[DFT (r2SCAN)] LaFeCoP2 [I-4m2] (remark: without LO-TO splitting): highest zone-center phonon frequency = 414 cm⁻¹
[PET-OMat-S (machine-learned potential)] WRu3Al2 [P4/mmm], +2% biaxial strain in the (100) plane (remark: without LO-TO splitting): highest zone-center phonon frequency = 331 cm⁻¹
[DFT (PBEsol)] ordered Sn0.25Si0.75O2 [P-4, #81] (remark: without LO-TO splitting): highest zone-center phonon frequency = 1101 cm⁻¹
[DFT (r2SCAN)] PbBiVO5 [P-1, #2], under an applied pressure of 7.5 GPa (remark: without LO-TO splitting): highest zone-center phonon frequency = 877 cm⁻¹
[DFT (PBEsol)] NaO4Cl [I-42m] (remark: doubtful; without LO-TO splitting): highest zone-center phonon frequency = 1078 cm⁻¹
[rev-vdW-DF2] ZnGeN2 [R3m, #160] (remark: without LO-TO splitting): highest zone-center phonon frequency = 760 cm⁻¹ [measured: ZnGeN2 (Pna21): highest zone-centre phonon = 785.9 cm⁻¹ (single crystal, polarized micro-Raman)]
[DFT (r2SCAN)] Ga6N2P2SbAs [P1, #1] (remark: without LO-TO splitting): highest zone-center phonon frequency = 593 cm⁻¹
[DFT (r2SCAN)] ordered Ga0.2Sc0.8N [I4/m, #87] (remark: without LO-TO splitting): highest zone-center phonon frequency = 585 cm⁻¹
[DFT (r2SCAN)] Ca3Sn2Cu2As4 [P-3m1, #164] (remark: without LO-TO splitting): highest zone-center phonon frequency = 237 cm⁻¹
[MACE-MPA-0 (machine-learned potential)] Ta2NbAsP2 [Amm2, #38], under uniaxial strain of -2% in the [001] direction (remark: without LO-TO splitting): highest zone-center phonon frequency = 301 cm⁻¹
[hybrid DFT (HSE06)] FeRh2In [P4/mmm, #123], under uniaxial strain of -4.5% in the [100] direction (remark: without LO-TO splitting): highest zone-center phonon frequency = 265 cm⁻¹
[DFT (PBEsol)] Co2GaGe [Fm-3m, #225], under biaxial strain of +3% in the (001) plane (remark: without LO-TO splitting): highest zone-center phonon frequency = 219 cm⁻¹
[PET-MAD-S 1.6 (machine-learned potential)] NaInSiF6 [P312, #149] (remark: without LO-TO splitting): highest zone-center phonon frequency = 689 cm⁻¹
[HSEsol] SrCuBiF [P4/nmm, #129] (remark: without LO-TO splitting): highest zone-center phonon frequency = 301 cm⁻¹
[DFT (PBEsol)] Ti6Ga2P [P-62m, #189] (remark: without LO-TO splitting): highest zone-center phonon frequency = 449 cm⁻¹
[DFT (r2SCAN)] Ga2Al2N3As [P3m1, #156] (remark: without LO-TO splitting): highest zone-center phonon frequency = 704 cm⁻¹
[hybrid DFT (HSE06)] Ba4As [Pm-3m, #221] (remark: without LO-TO splitting): highest zone-center phonon frequency = 108 cm⁻¹
[hybrid DFT (HSE06)] SrCu2Sn2 [C2/m], +2% uniaxial strain along [001], other dimensions held (remark: without LO-TO splitting): highest zone-center phonon frequency = 186 cm⁻¹
[DFT (r2SCAN)] AlB2As3 [I-4m2], at 10 GPa (remark: without LO-TO splitting): highest zone-center phonon frequency = 710 cm⁻¹
[hybrid DFT (HSE06)] Zr2AgCu [P4mm, #99] (remark: without LO-TO splitting): highest zone-center phonon frequency = 222 cm⁻¹
[DFT (PBEsol)] In4CN2O [I-42m, #121] (remark: without LO-TO splitting): highest zone-center phonon frequency = 637 cm⁻¹
[DFT-LDA] Sr3PbO4 [Amm2] (remark: without LO-TO splitting): highest zone-center phonon frequency = 305 cm⁻¹
[DFT (PBEsol)] Lu2ZnC [P63/mmc, #194] (remark: without LO-TO splitting): highest zone-center phonon frequency = 434 cm⁻¹
[DFT-LDA] Li4OI2 [I4/mmm, #139] (remark: without LO-TO splitting): highest zone-center phonon frequency = 592 cm⁻¹